Computed values

hexagonal LiO (space group P63/mmc) (+1.6% uniaxial strain along [11-20], other dimensions held) was studied in GGA-PBEsol, where its strain energy E$_s$ equals 1.052 meV/atom and its σ (uniaxial, tension positive) equals 2.521 GPa.
Within revPBE, B2 TaMo (biaxially strained by +1.5% in the (111) plane) is found to have a mean density of states in a window of roughly ±0.2 eV centred on E$_F$ of 0.675 states/eV per atom, a mean carrier speed at the Fermi energy of 7.062 10⁵ m/s, a strain energy E$_s$ of 6.841 meV/atom and a direction-averaged in-plane stress σ$_{ip}$ (positive for tension) of 4.276 GPa.
Within PET-OMAD-S (machine-learned potential), Mg$_3$CdF$_8$ (space group Cmmm, No. 65) (+4.5% [100] uniaxial strain) is found to have a strain energy E$_s$ of 10.78 meV/atom and a σ (uniaxial, tension positive) of 6.188 GPa.
Within GGA-PBE, Ba$_2$YTaO$_6$ (space group P4/mmm, No. 123) (+2% [110] uniaxial strain) is found to have a theoretical E$_g$ (direct) of 2.441 eV. In the lab, unstrained Ba2YTaO6 (Fm-3m) shows a band gap of 4.6 eV (powder, diffuse reflectance).
SnSi$_5$C$_6$ (space group C2, No. 5) (20 GPa) was studied in r²SCAN, where its distance from Sn to its farthest first-shell neighbor equals 2.077 Å and its volumetric strain equals -7.826 %.
CuAlCr$_4$S$_8$ (space group F-43m, No. 216) (12 GPa) was studied in GGA-PBEsol, where its mean density of states in a window of roughly ±0.4 eV centred on E$_F$ equals 0.253 states/eV per atom, its spin polarization near the Fermi level equals 21.73 % and its maximum atom-resolved spin moment equals 2.556 μB. In the lab, CuAlCr4S8 (F-43m) at ambient pressure shows an ordered moment of 2.2 μB (for Cr, 2 K, powder neutron diffraction).
Ga2AlN3 (space group Immm) was studied in r²SCAN, where its theoretical E$_g$ (direct) equals 2.043 eV. Measurements on Ga2AlN3 (alloy, P63mc) find a band gap of 4.09 eV (film, photoluminescence peak).
Si$_2$CGe (space group P3m1, No. 156) was studied in PET-OMat-S (machine-learned potential) (remark: without LO-TO splitting), where its highest Γ-point phonon frequency equals 679 cm-1.
NiPtAl6 (space group P-6m2) was studied in LAK, where its mean density of states in a window of roughly ±0.2 eV centred on E$_F$ equals 0.411 states/eV per atom.
Within GGA-PBE, Ru$_2$Rh (space group Cmcm, No. 63) (-3% (100) biaxial strain, out-of-plane dimension fixed) is found to have a mean density of states in a window of roughly ±0.2 eV centred on E$_F$ of 0.755 states/eV per atom.
Bi$_3$SbTe$_6$ (space group R3m, No. 160) (biaxially strained by -1% in the (0001) plane) was studied in r2SCAN+D3(BJ), where its volume per atom equals 34 A^3/atom.
FeCoNi$_2$ (space group Pmm2, No. 25) (biaxially strained by +2.4% in the (010) plane) was studied in GGA-PBEsol, where its volume per atom equals 11 A^3/atom.